Computed values

CaMn2P2 [I4/mmm], spins alternating (001) planes
functional: PBEsol
atomic volume: 14 Å³ per atom

Na$_{2}$InBO$_{4}$ [I$\bar{4}$]
functional: HSE06
atomic volume: 12 Å³ per atom

Os$_{2}$B$_{3}$ [P6$_{3}$/mmc]
functional: r2SCAN
atomic volume: 10 Å³ per atom

Ca$_{2}$SnO$_{4}$ [Pbam], +1% biaxial strain parallel to (100)
functional: HSE06
atomic volume: 13 Å³ per atom
observed: unstrained Ca2SnO4 (Pbam): volume 13.02 Å³/atom (diffraction)